crystal & symmetry & case & theory & remark & result & experiment \\
\hline
Li6O2ClBr & P4/mmm & neutral Br vacancy, 40-atom cell & WC & - & net magnetic moment of the simulation cell (spin only) 1 μB; largest on-site spin moment 0.076 μB & - \\
chalcopyrite ZnSnP2 & I-42d & (110) surface, 4.0 Å film & vdW-DF-cx & - & E$_{vac}$ − E$_{VBM}$ 5.30 eV & ZnSnP2 (I-42d): ionisation energy = 5.2 eV \\
Zn$_2$PBr & - & atomically thin sheet & PBEsol & doubtful & electron affinity χ 4.05 eV & - \\
tetragonal HfNi$_2$Si$_2$ & I4/mmm & Ga at the Si position, under -1.6% of biaxial strain in the (001) plane, 25% Ga & rSCAN & - & density of states within about 0.4 eV of the Fermi energy 0.599 states/eV per atom & - \\